First-principles data

## Ir3Ni3Cd8 (C2/m)
SevenNet-0 (machine-learned potential) results
bulk elastic modulus: 92 GPa

## Cu3Co (Pmm2)
DFT (PBE) results
remark: doubtful: it includes the strain energy of another functional's geometry
formation energy from the elements: 0.16 eV atom⁻¹

## BaCaNb2O6 (P4/mmm), +3.6% shear strain between [001] and [110]
r2SCAN meta-GGA results
⟨d_NN⟩: 2.168 Å
shortest bond length from O to its first coordination sphere: 1.972 Å
first-shell O bond distance (max.): 2.066 Å

## ordered W0.5Mo0.5S2, 2D sheet, uniaxial strain of +3% in the sheet plane, transverse to the shortest primitive vector
DFT (PBEsol) results
lowest q = 0 optical phonon frequency ν_opt (minus sign if imaginary): 138.0 cm^-1

## InBN2 (P-4m2)
DFT-LDA results
remark: without LO-TO splitting
highest-frequency Γ mode without LO–TO splitting: 897 cm^-1

## SiO2 (P6222), -1.2% biaxial strain in the (10-10) plane
DFT (PBEsol) results
electron band mass: 0.52 m_e
lab value: SiO2 (amorphous): electron mass 0.5 m_e (film, tunnelling effective mass, thermally grown thin oxide, Fowler-Nordheim tunnelling)

## ordered Cd0.5Zn0.5S (P-4m2)
GLLB-SC results
electron band mass: 0.19 m_e

## Sm3CoAlS7 (P6_3)
DFT (PBE) results
formation energy from the elements: -1.85 eV atom⁻¹

## CrMoN2 (P-3m1), P-3m1-ordered, unlike-pair fraction 12%
DFT (PBE) results
volumetric mass density: 7.981 g/cm^3
⟨d_NN⟩: 2.086 Å
unit-cell edge length a: 2.791 Å
c-axis lattice parameter: 21.71 Å

## PtS2 (P-3m1), +2% uniaxial strain along [1-100]
optB88-vdW results
atomic volume: 18.9 Å^3/atom
lab value: unstrained PtS2 (P-3m1): volume 18.26 Å³/atom (diffraction)

## cubic BaTiO3 (Pm-3m)
GLLB-SC results
calculated E_gap: 3.80 eV
lab value: band gap 3.41 eV (thermal gap from high-temperature equilibrium conductivity (above 600 C), conductivity minimum vs PO2)

## Ba2FeNbO6 (Amm2), -1.5% (001) biaxial strain
DFT (PBE) results
first-shell Fe bond distance (max.): 2.208 Å
out-of-plane strain ε_⊥ for the (001) orientation: 0.666 %

## cubic Na3PS4, uniaxial strain ∥ [111]: +3%
DFT (PBEsol) results
static dielectric constant κ: 11.5

## HfZrTi2O8 (C222)
DFT (PBE) results
electron band mass: 0.81 m_e

## PbMg4SeTe4 (R3m)
DFT (PBEsol) results
volumetric mass density: 4.379 g/cm^3
⟨d_NN⟩: 2.751 Å
unit-cell edge length a: 4.494 Å
c-axis lattice parameter: 58.13 Å
average distance from the Mg site to its 4 nearest neighbors: 2.744 Å

## ordered RuGe0.5Si0.5 (P2_1)
DFT (PBEsol) results
unit-cell edge length a: 4.755 Å
unit-cell parameter b: 4.763 Å
c-axis lattice parameter: 4.770 Å
volumetric mass density: 9.312 g/cm^3
⟨d_NN⟩: 2.412 Å
angle β between the conventional lattice vectors a and c: 90.95 °